DFT results

Formula	Space group	experiment	Functional	Remark	Highest-frequency Γ mode without LO–TO splitting [cm^-1]
Ru2Cu5Al5	R3, rhombohedral	-	PET-OMat-S (machine-learned potential)	without LO-TO splitting	400
cubic SrMoO3	Pm-3m	-	PET-OMat-S (machine-learned potential)	without LO-TO splitting	564
InGaAl2N4	P-4m2, tetragonal	-	PET-OMat-S (machine-learned potential)	without LO-TO splitting	745
rock-salt GaAs	Fm-3m	GaAs (F-43m): highest zone-centre phonon 269 cm⁻¹ (far-infrared ellipsometry)	PBE	without LO-TO splitting	111